1. Mg<sub>5</sub>FeCl<sub>12</sub> in C2/m: r2SCAN+U+rVV10 ΔE<sub>f</sub> -2.00 eV per atom
2. CaYAuGa in P4mm: r²SCAN ε<sub>1</sub> at 633 nm -7.9, imaginary part of the dielectric constant at a wavelength of 633 nm 14
3. FrLiZnPo<sub>2</sub> in I-4m2: r2SCAN+rVV10 shifted to the HSE06 gap n<sub>⊥c</sub> (λ = 589 nm) 3.01, refractive index at 589 nm for light polarized along c 2.87
4. BaPd3Ag9 in C2/m: r²SCAN average Bader charge of Ba 1.33 e, average Bader charge of Pd -0.34 e, average Bader charge of Ag -0.03 e
5. GdCrI6 in C2: r2SCAN+U+rVV10 shifted to the HSE06 gap n(589 nm) nearly ⊥ ab 2.73, principal refractive index at 589 nm (5° from a) 2.84, refractive index n along [010] at λ = 589 nm 2.92
6. CoNi<sub>3</sub>Si<sub>8</sub> in Pm-3m: r²SCAN principal EFG component V<sub>zz</sub> at the Co site 0.00 ×10²¹ V/m², principal EFG component V<sub>zz</sub> at the Ni site 0.02 ×10²¹ V/m², principal EFG component V<sub>zz</sub> at the Si site -1.11 ×10²¹ V/m², asymmetry parameter of the electric field gradient at Si 0.00
7. V<sub>4</sub>Fe<sub>5</sub>Al in P4/mmm: r²SCAN DOS at E<sub>F</sub> 0.63 per eV per atom
8. CaCuScTe<sub>2</sub>S in Cmcm: HSE calculated minimum direct band gap 1.39 eV, calculated fundamental gap including spin–orbit effects 0.80 eV, calculated lowest direct bandgap including spin-orbit interaction 1.22 eV
9. Na2Ca3Si6O16 in P-1: r2SCAN + spin-orbit coupling VB spin splitting 0.00 meV, valence-band spin-splitting constant 0.00 eV Å, spin-splitting energy ΔE (CB) 0.00 meV, conduction-band spin-splitting constant α 0.00 eV Å
10. TmNi₁₀Si₂ in P4/nmm, No. 129: r²SCAN mean atomic volume 11.6 Å³/atom [experiment: volume 11.94 Å³/atom (diffraction)]
11. ZnSn2O2(PO4)2 in Fdd2: r2SCAN shifted to the HSE06 gap n(0) 1.72, high-frequency relative permittivity 2.96, index of refraction at 589 nm 1.74, long-wavelength refractive-index anisotropy 0.034, birefringence at a wavelength of 589 nm 0.035, V<sub>d</sub> 52
12. SrInF5 in C2/c: r²SCAN effective mass of electrons 0.64 m0
13. Nb<sub>4</sub>AuSiC<sub>2</sub> in P-6m2: r²SCAN Fermi-level DOS projected onto Nb 4d orbitals (per eV per Nb atom) 0.61, Fermi-level DOS projected onto Au 5d orbitals (per eV per Au atom) 0.22, Fermi-level DOS projected onto Si 3p orbitals (per eV per Si atom) 0.47, Fermi-level DOS projected onto C 2p orbitals (per eV per C atom) 0.15
14. Mg<sub>3</sub>Al<sub>4</sub>Ge<sub>2</sub> in P-62m: r²SCAN mean Bader atomic volume of magnesium 6.8 Å3, mean Bader atomic volume of aluminum 18.2 Å3, mean Bader atomic volume of germanium 36.5 Å3
15. RhRuNbO<sub>6</sub> in P-31c: r²SCAN magnetic moment per atom 0.22 μB/atom
16. Ni<sub>2</sub>GaO<sub>4</sub> in Fd-3m: r2SCAN+U n(O 2p) per atom summed over filled states 5.0, band center ε_2p − E<sub>F</sub> of occupied O states -3.65 eV
17. NaBa<sub>4</sub>Pu<sub>3</sub>O<sub>12</sub> in C2/m: r2SCAN+U principal EFG component V<sub>zz</sub> at the Na site 0.048 ×10²¹ V/m², asymmetry parameter of the electric field gradient at Na 0.04, absolute value of the nuclear quadrupole coupling constant of sodium 0.121 MHz, highest ν<sub>NQR</sub>(Na) 0.061 MHz
18. Ta<sub>5</sub>Fe in C2/m: r²SCAN magnetic moment at the Fe site 1.64 μ_B
19. ScZr2Ni in Cmcm: r²SCAN ε<sub>1</sub> at 633 nm -3.2, imaginary part of the dielectric constant at a wavelength of 633 nm 25
20. Cu<sub>2</sub>BS<sub>3</sub> in Cc: r²SCAN (remark: metallic, and in good metals electrons carry most of the heat) ratio of bulk modulus to shear modulus 2.45, longitudinal sound velocity 6.17 km/s, speed of sound (transverse waves) 3.17 km/s, Debye-averaged speed of sound 3.55 km/s, Debye temperature 427 K, κ<sub>min</sub> 1.1 W m-1 K-1
21. ZrNi<sub>12</sub>Al<sub>3</sub> in P4/mmm: r²SCAN DOS at E<sub>F</sub> 0.57 per eV per atom
22. Ti2WP2 in P4/mbm: r²SCAN ε<sub>2</sub> at 0.5 eV excluding the intraband (Drude) term 54, ε<sub>2</sub> at 0.75 eV excluding the intraband (Drude) term 68, ε<sub>2</sub> at 1 eV excluding the intraband (Drude) term 46, ε<sub>2</sub> at 1.25 eV excluding the intraband (Drude) term 39, ε<sub>2</sub> at 1.5 eV excluding the intraband (Drude) term 30, ε<sub>2</sub> at 2 eV excluding the intraband (Drude) term 19
23. Cs<sub>4</sub>TcSiS<sub>6</sub> in P1: r2SCAN+rVV10 mean atomic volume 32.9 Å³/atom
24. Y<sub>2</sub>MgGa<sub>9</sub> in P4/mmm: r²SCAN unscreened plasma energy of the conduction electrons 6.41 eV, smallest principal value of unscreened ħω_p 5.88 eV, first (lowest) plasmon energy 14.06 eV, plasmonic quality factor −ε<sub>1</sub>/ε<sub>2</sub> at 633 nm 0.72, fraction of incident sunlight absorbed by an opaque specimen 23 %, luminous transmittance of a 10 nm thick film 11 %
25. K3Pm2YSe6 in C2/m: r2SCAN+rVV10 shifted to the HSE06 gap refractive index at 589 nm normal to the ab plane 2.31, refractive index n along [010] at λ = 589 nm 2.49, a-axis refractive index at 589 nm 2.49
26. HfMnGa<sub>2</sub> in Pnma: r²SCAN average Bader charge of Hf 1.33 e, average Bader charge of Mn 0.05 e, average Bader charge of Ga -0.69 e
27. BaCu<sub>2</sub>F<sub>8</sub> in I-4: r²SCAN magnetic moment per atom 0.00 μB/atom
28. Sc<sub>6</sub>MgPt<sub>5</sub> in Immm: r²SCAN n(Sc 3d) per atom summed over filled states 1.9, band center ε_3d − E<sub>F</sub> of occupied Sc states -2.62 eV, n(Pt 5d) per atom summed over filled states 9.0, band center ε_5d − E<sub>F</sub> of occupied Pt states -3.75 eV
29. Pb<sub>6</sub>HgCl<sub>12</sub> in R-3: r2SCAN+rVV10 n(Pb 6s) per atom summed over filled states 2.0, occupied Pb 6s band centre relative to the VBM -6.87 eV, n(Pb 6p) per atom summed over filled states 1.2, n(Hg 5d) per atom summed over filled states 10, occupied Hg 5d band centre relative to the VBM -3.82 eV, n(Cl 3p) per atom summed over filled states 5.5
30. La<sub>5</sub>RuPt<sub>2</sub> in C2/m: r²SCAN DOS at the Fermi level (SOC included) 0.73 per eV per atom, binding energy per atom relative to free atoms (SOC included) 5.17 eV per atom
31. CsHf<sub>2</sub>Br<sub>9</sub> in P2/c: r2SCAN+rVV10 C11 23.0 GPa, C12 6.8 GPa, C13 11.3 GPa, C22 22.7 GPa, C23 6.9 GPa, C33 26.4 GPa
32. Sr2Rh5Ge4 in Fmmm: r²SCAN CIELAB lightness 76, CIELAB a* -1, b* coordinate in CIELAB colour space 9, CIE 1976 a,b chroma 9